Simulation summary

With rVV10, we obtain for the (001) facet of fcc platinum (thickness t = 17.9 Å) a density of states within about 0.2 eV of the Fermi level of 1.916 states/eV per atom.

Calculations on Al3GaSb4 (P-43m) with PBE+D3(BJ) yield a bulk modulus of 54 GPa.

With HSE06@PBE, we obtain for a film, in (111) orientation, of CdF2 (cadmium fluoride) (approximately 10 Å thick, with H on the outermost F sites) an ionization potential of 6.41 eV.

Calculations on a neutral vacant rubidium site (Va_Rb) in Cs2Rb (Fmmm) (Rb-rich limit, 27-atom supercell) with PET-MAD-S 1.6 (machine-learned potential) (remark: doubtful: it relaxed to a cell whose proportions differ from the given one's by over 8%) yield a formation energy of 0.19 eV.

With PBEsol, we obtain for the (110) facet of RuCoSi2 (P4/mmm) (thickness t = 4.1 Å) a density of states within about 0.2 eV of the Fermi level of 0.744 states/eV per atom.

Calculations on a two-dimensional crystal of β-zirconium nitride bromide (1L nanosheet) with PBE+D3(BJ) yield a hole mass (harmonic mean over directions) of 1.674 m_e.

Calculations on the (11-20) facet of AgGaSeTe (P3m1) (thickness t = 5.8 Å) with LDA (remark: doubtful: the cells may differ in a second way, such as a distortion that only some of them made, so their differences needn't come from the stated change) yield an electron affinity of 4.61 eV.

Calculations on In3GaP4 (Cm) with PBEsol yield a volume of 24.0 Å³ per atom.

Calculations on the (110) facet of Pt2Mo-type MoNi2 (Immm) (thickness t = 8.4 Å) with PBE yield a calculated band gap of 0.00 eV.

Calculations on the (110) facet of CoNiSnSi (P4mm) (thickness t = 6.8 Å) with PBE yield a surface energy of 0.78 J/m².

Calculations on Ti5NiBPbSi (Pm) with MS2 yield a density of states within about 0.4 eV of the Fermi level of 0.915 states/eV per atom.

Calculations on the (10-10) facet of SnGe (P63mc) (hydrogen-terminated film, 7.5 Å thick) with r2SCAN yield a distance between the film's outermost nuclei other than H of 4.907 Å and a shortest distance between two atoms other than H of 2.632 Å.

With rev-vdW-DF2, we obtain for a sheet of Ge2SSe (P21/m) (4 layers) a calculated band gap of 1.04 eV. In experiments on bulk Ge2SSe (alloy, Pnma), the band gap is 1.38 eV (polarised absorption and photoreflectance).

With PBE, we obtain for the (100) facet of PtPdSi2 (Pmn21) (thickness t = 5.3 Å) a density of states within about 0.2 eV of the Fermi level of 0.393 states/eV per atom.

Calculations on the (001) facet of HfZrO4 (HZO) (P21/c) (thickness t = 10.8 Å) with MACE-MPA-0 (machine-learned potential) yield a surface energy of 1.28 J/m².

With PBE+D3(BJ), we obtain for Ge substituting for Al (site 7 of 8) in Al8Se5S3 (Pm) (1 in 16) a lattice constant a of 6.320 Å, a lattice constant b of 3.654 Å, a lattice constant c of 16.09 Å, a mean distance from the doped site to its 4 nearest neighbours of 2.496 Å and a change in volume per atom of -1.112 %.

With r2SCAN, we obtain for AlCu (P4/mmm) (remark: doubtful: the cell and its end members may not have kept one structure) an energy of mixing from Al and Cu in the Fm-3m structure of -173.6 meV/atom.

With PBEsol, we obtain for an oxygen atom occupying a nitrogen lattice site (O_N) (next to 2 Nb and 4 Ta) in TaNbN2 (Pmm2) (with 25% oxygen) (remark: doubtful) a density of states within about 0.4 eV of the Fermi level of 0.322 states/eV per atom.

Calculations on fluorite-type NbH2 (Fm-3m) with WC yield a density of states within about 0.4 eV of the Fermi level of 0.355 states/eV per atom.

With PBE, we obtain for a neutral Si vacancy (site 8 of 9) in GeSi9 (Cm) (30-atom cell, Ge-rich) (remark: doubtful) a formation energy of 3.46 eV.

With r2SCAN, we obtain for GaAlSb2 (Pmc21) a formation energy of -0.23 eV per atom.

With r2SCAN, we obtain for In2GaTe3 (P-3m1) a formation energy of -0.33 eV per atom.

With PBEsol, we obtain for SrCdF4 (P4/mmm) (remark: doubtful: the cell and its end members may not have kept one structure) an energy of mixing from CdF2 and SrF2 in the Fm-3m structure of 22.98 meV/atom.

With r2SCAN, we obtain for the (11-20) facet of CdZnSSe (R3m) (thickness t = 6.0 Å) an ionization potential of 6.06 eV.

With PBEsol, we obtain for the (11-20) facet of Ge2SiC (P3m1) (thickness t = 5.3 Å) a surface energy of 0.86 J/m².

With rVV10, we obtain for Br substituting for Te (site 3 of 8) in ZrMo3Te8 (Pm) (1 in 16) a substitution energy of -0.56 eV.

Calculations on the (100) facet of NbWSi4 (Cmmm) (thickness t = 9.1 Å) with r2SCAN (remark: doubtful: it includes the strain energy of another functional's geometry) yield a surface energy of 2.23 J/m².

Calculations on the (100) facet of Cr3B4 (Immm) (thickness t = 7.2 Å) with r2SCAN (remark: doubtful) yield a density of states within about 0.2 eV of the Fermi level of 0.690 states/eV per atom.

With r2SCAN, we obtain for Cs3KP2O6F2 (Pmn21) a mean distance from Cs to its 7 nearest neighbours of 3.148 Å.

Calculations on the (010) facet of MnRuP2 (Pmc21) (thickness t = 18.3 Å) with PBE yield a work function of 4.21 eV.

Calculations on the (11-20) facet of InGaTe2 (R-3m) (thickness t = 4.2 Å) with PBEsol yield an ionization potential of 5.20 eV.

Calculations on a film, in (11-20) orientation, of GaP (gallium phosphide) (approximately 8 Å thick, with As on the outermost P sites) with PBE yield an electron affinity of 3.71 eV.